Calculated properties

Calculations on MgPbSeTe (space group P2/m) with PBEsol yield a B_0 of 52 GPa.

Calculations on TaHf2Ge6 (space group C222) with MACE-MPA-0 (machine-learned potential) yield a B_0 of 148 GPa.

Calculations on L12 Pb3U with PBEsol yield a B_0 of 66 GPa.

With PET-OMat-S (machine-learned potential), we obtain for GeCoSi (space group Pnma) a B_0 of 131 GPa.

Calculations on Al3AgCd4 (space group P4/mmm) with PET-MAD-S 1.6 (machine-learned potential) yield a B_0 of 73 GPa.

With MACE-MPA-0 (machine-learned potential), we obtain for Al2NiRu (space group P4/mmm) a B_0 of 176 GPa.

Calculations on PbNiO3 (space group Pm-3m) with PBEsol yield a B_0 of 183 GPa.

With MACE-MPA-0 (machine-learned potential), we obtain for Pt3Co3Fe (space group R3m) a B_0 of 214 GPa.

With GAM, we obtain for SnNiAu2 (space group P4/mmm) a B_0 of 103 GPa.

With MACE-MPA-0 (machine-learned potential), we obtain for Al3RhNi2 (space group P3m1) a B_0 of 137 GPa.

Calculations on Cu3InSe2 (space group C2/m) with MACE-MPA-0 (machine-learned potential) yield a B_0 of 31 GPa.

With MACE-MPA-0 (machine-learned potential), we obtain for RuCo3Rh8Mo4 (space group Cm) a B_0 of 283 GPa.

Calculations on vacancy-ordered double perovskite cesium hexaiodotellurate(IV) with HSE06 yield a B_0 of 8 GPa.

Calculations on Al3CoSc3Ge2 (space group P-62m) with r²SCAN yield a B_0 of 110 GPa.

With HSEsol, we obtain for Cu2Co3Ba (space group P6/mmm) a B_0 of 80 GPa.

With PET-OMat-S (machine-learned potential), we obtain for MgCoTi2 (space group F-43m) a B_0 of 102 GPa.

With PBEsol, we obtain for bismuth antimonide (space group R3m) a B_0 of 42 GPa.

With MACE-MPA-0 (machine-learned potential), we obtain for Sn4La3Ge2 (space group C2/m) a B_0 of 54 GPa.

Calculations on ZnNiRhTa (space group I-4m2) with PET-OMat-S (machine-learned potential) yield a B_0 of 199 GPa.

Experiment gives HgSe (F-43m) a bulk modulus of 51.6 GPa (zinc blende, high-pressure elastic constant measurement). With r²SCAN, we obtain for zinc-blende HgSe (space group F-43m) a B_0 of 50 GPa.

Calculations on WNi8 (space group I4/mmm) with r²SCAN yield a B_0 of 245 GPa.

When P3N5 (Imm2) is measured, the bulk modulus is 130.3 GPa (powder, high-pressure XRD). With PBEsol, we obtain for α-phosphorus(V) nitride (space group C2/c) a B_0 of 139 GPa.

Calculations on In8CoLa2 (space group P4/mmm) with r²SCAN yield a B_0 of 63 GPa.

With MACE-MPA-0 (machine-learned potential), we obtain for YbCsBr3 (space group Pm-3m) a B_0 of 23 GPa.

With PET-OMat-S (machine-learned potential), we obtain for Mg4Ag2Au4InGa (space group P2/m) a B_0 of 76 GPa.

Calculations on PtSTe (space group F-43m) with PET-OMAD-S (machine-learned potential) yield a B_0 of 57 GPa.

Calculations on Al4B2P5Sb (space group P3m1) with PET-OMat-S (machine-learned potential) yield a B_0 of 83 GPa.

With r²SCAN, we obtain for RaAs2O6 (space group P-31m) a B_0 of 118 GPa.

Calculations on ZnPd3Sc2Si4 (space group P-4m2) with PBEsol yield a B_0 of 140 GPa.

Calculations on Mn4BaO7 (space group P63/m) with SevenNet-0 (machine-learned potential) (remark: not the ground state) yield a B_0 of 90 GPa.

With r²SCAN, we obtain for Co2NbZr2 (space group Immm) a B_0 of 160 GPa.

Calculations on Ba4Mg3Zn (space group P4/mmm) with LDA yield a B_0 of 21 GPa.